First-principles data

We ran DFT-PBEsol on Cu2CdSiSe4 [I-4] (+1% uniaxial strain along [001]) and found that its a is 5.585 Å, its unit-cell edge length c is 11.35 Å, its density is 5.471 g/cm3, its average nearest-neighbour interatomic distance is 2.380 Å, its shortest Cu–neighbor distance in the first coordination shell is 2.386 Å and its d_max from Cu to its first coordination shell is 2.421 Å.

We ran r2SCAN+rVV10 on PbGe2C [P3m1] (pressurized to 2 GPa) and found that its a is 3.204 Å, its unit-cell edge length c is 8.427 Å, its density is 8.079 g/cm3, its average nearest-neighbour interatomic distance is 2.215 Å, its shortest Pb–neighbor distance in the first coordination shell is 2.439 Å and its d_max from Pb to its first coordination shell is 2.439 Å.

When a two-dimensional structure of SrSbSe2F is calculated with DFT-PBEsol, the a is 4.042 Å, the average nearest-neighbour interatomic distance is 2.574 Å and the thickness excluding van der Waals radii is 11.30 Å.

When In2PAs [P3m1] is calculated with DFT-PBEsol, the a is 4.222 Å, the unit-cell edge length c is 13.87 Å, the density is 5.204 g/cm3 and the average nearest-neighbour interatomic distance is 2.577 Å.

We ran DFT-PBEsol on Sr3P4 [Fdd2] (+3% [001] uniaxial strain) and found that its a is 14.09 Å, its cell length b is 17.06 Å, its unit-cell edge length c is 5.967 Å, its density is 3.583 g/cm3, its average nearest-neighbour interatomic distance is 2.577 Å and its shortest P–neighbor distance in the first coordination shell is 2.236 Å. As measured, Sr3P4 (Fdd2) has a = 14.3, b = 17.372, c = 5.839 Å (on the paper's own axes).

We ran DFT-r2SCAN on K3Sb [P63/mmc] (pressurized to 2 GPa) and found that its a is 5.857 Å, its unit-cell edge length c is 10.30 Å, its density is 2.594 g/cm3, its average nearest-neighbour interatomic distance is 3.393 Å, its shortest Sb–neighbor distance in the first coordination shell is 3.381 Å and its d_max from Sb to its first coordination shell is 3.785 Å. Experimentally, K3Sb (Na3As type, P63/mmc) at ambient pressure has a density of 2.35 g/cm³. Experimentally, K3Sb (hP8, P63/mmc) at ambient pressure has a = 6.04 Å.

When PtIrSi2 [Pmn21] (+1% biaxial strain parallel to (001)) is calculated with DFT-PBEsol, the a is 3.578 Å, the cell length b is 5.482 Å, the unit-cell edge length c is 5.978 Å, the density is 12.56 g/cm3, the average nearest-neighbour interatomic distance is 2.408 Å and the shortest Pt–neighbor distance in the first coordination shell is 2.407 Å.

When Zn5S3Se2 [R3m] is calculated with DFT-PBE, the a is 3.931 Å, the unit-cell edge length c is 48.30 Å, the density is 4.478 g/cm3 and the average nearest-neighbour interatomic distance is 2.381 Å.

We ran DFT-r2SCAN on Nb2AsP [Cc] (-1.6% biaxial strain in the (001) plane) and found that its a is 9.456 Å, its cell length b is 9.455 Å, its unit-cell edge length c is 6.348 Å, its density is 7.352 g/cm3, its average nearest-neighbour interatomic distance is 2.540 Å and its shortest Nb–neighbor distance in the first coordination shell is 2.517 Å.

When In3AlN3As [P3m1] is calculated with DFT-PBEsol, the a is 3.539 Å, the unit-cell edge length c is 12.26 Å, the density is 6.099 g/cm3 and the average nearest-neighbour interatomic distance is 2.124 Å.

We ran DFT-PBE on Y3NiB4 [Immm] and found that its a is 3.897 Å, its cell length b is 4.849 Å and its unit-cell edge length c is 13.17 Å.

We ran r2SCAN+D3(BJ) on MgSn3O4 [Pmm2] (pressurized to 4.5 GPa) and found that its a is 3.701 Å, its cell length b is 7.533 Å, its unit-cell edge length c is 4.417 Å, its density is 5.993 g/cm3, its average nearest-neighbour interatomic distance is 2.078 Å and its average of the 4 shortest interatomic distances from the Mg site is 1.982 Å.

We ran DFT-PBE on InGa4P5 [Imm2] (+1.5% uniaxial strain along [100]) and found that its a is 4.010 Å, its cell length b is 19.78 Å, its unit-cell edge length c is 5.560 Å, its density is 4.130 g/cm3, its average nearest-neighbour interatomic distance is 2.401 Å and its shortest P–neighbor distance in the first coordination shell is 2.382 Å.

We ran DFT-PBEsol on ReO3 [P6322] and found that its a is 4.848 Å, its unit-cell edge length c is 4.446 Å, its density is 8.597 g/cm3, its average nearest-neighbour interatomic distance is 1.888 Å, its shortest Re–neighbor distance in the first coordination shell is 1.888 Å and its d_max from Re to its first coordination shell is 1.888 Å. As measured, ReO3 (P6322) has a = 4.85, c = 4.48 Å (powder X-ray diffraction). As measured, ReO3 (cubic, Pm-3m) has a density of 7.424 g/cm³ (293 K, X-ray density).

When CaCo3Sn4O12 [Im-3] is calculated with PBE+U, the a is 7.809 Å.

When NiRu [Pm-3m] (pressurized to 1.5 GPa) is calculated with DFT-PBEsol, the a is 2.873 Å, the density is 11.19 g/cm3, the average nearest-neighbour interatomic distance is 2.488 Å and the average of the 8 shortest interatomic distances from the Ru site is 2.488 Å.

When NiSnNb2O8 [C2/m] is calculated with DFT-PBE, the a is 8.900 Å, the cell length b is 5.921 Å, the unit-cell edge length c is 6.394 Å, the density is 4.843 g/cm3, the average nearest-neighbour interatomic distance is 1.882 Å and the lattice angle β of the conventional cell is 91.53 degrees.

When GeSi5 [Amm2] is calculated with DFT-PBE, the a is 6.412 Å, the cell length b is 3.882 Å, the unit-cell edge length c is 20.17 Å, the density is 2.819 g/cm3 and the average nearest-neighbour interatomic distance is 2.371 Å.

We ran DFT-r2SCAN on TiMn2 Laves phase (-2.25% biaxial strain parallel to (0001)) and found that its a is 4.593 Å, its unit-cell edge length c is 7.950 Å, its density is 7.213 g/cm3, its average nearest-neighbour interatomic distance is 2.418 Å, its shortest Ti–neighbor distance in the first coordination shell is 2.700 Å and its d_max from Ti to its first coordination shell is 2.964 Å. In experiments on unstrained TiMn2 (P63/mmc), a = 4.833, c = 7.938 Å (diffraction).

We ran DFT-PBEsol on NaBiS2 [I41/amd] (-1% biaxial strain parallel to (001)) and found that its a is 5.565 Å, its unit-cell edge length c is 11.66 Å, its density is 5.444 g/cm3, its average nearest-neighbour interatomic distance is 2.785 Å, its shortest Bi–neighbor distance in the first coordination shell is 2.785 Å and its d_max from Bi to its first coordination shell is 2.798 Å.

When NbW3S5Se3 [Pm] (+2.25% biaxial strain parallel to (001)) is calculated with PBE+D3(BJ), the a is 5.726 Å, the cell length b is 3.307 Å, the unit-cell edge length c is 12.21 Å, the density is 7.483 g/cm3, the average nearest-neighbour interatomic distance is 2.462 Å and the shortest Nb–neighbor distance in the first coordination shell is 2.452 Å.

When trigonal Se (-2.25% [11-20] uniaxial strain) is calculated with PBE+D3(BJ), the a is 4.058 Å, the unit-cell edge length c is 5.156 Å, the density is 5.431 g/cm3, the average nearest-neighbour interatomic distance is 2.447 Å, the shortest Se–neighbor distance in the first coordination shell is 2.444 Å and the d_max from Se to its first coordination shell is 2.451 Å. As measured, unstrained Se (gray, P3121) has a = 4.36, c = 4.95 Å (298 K). As measured, unstrained Se (hexagonal (metallic), P3121) has a density of 4.79 g/cm³.

When LiSb2 [Cmcm] is calculated with DFT-PBEsol, the a is 4.063 Å, the cell length b is 16.68 Å, the unit-cell edge length c is 4.174 Å, the density is 5.880 g/cm3, the average nearest-neighbour interatomic distance is 2.973 Å and the shortest Li–neighbor distance in the first coordination shell is 2.915 Å.

When ZrHf3Si4 [Pm] (+1.2% biaxial strain parallel to (001)) is calculated with DFT-PBE, the a is 5.333 Å, the cell length b is 3.844 Å, the unit-cell edge length c is 6.871 Å, the density is 8.711 g/cm3, the average nearest-neighbour interatomic distance is 2.616 Å and the shortest Zr–neighbor distance in the first coordination shell is 2.734 Å.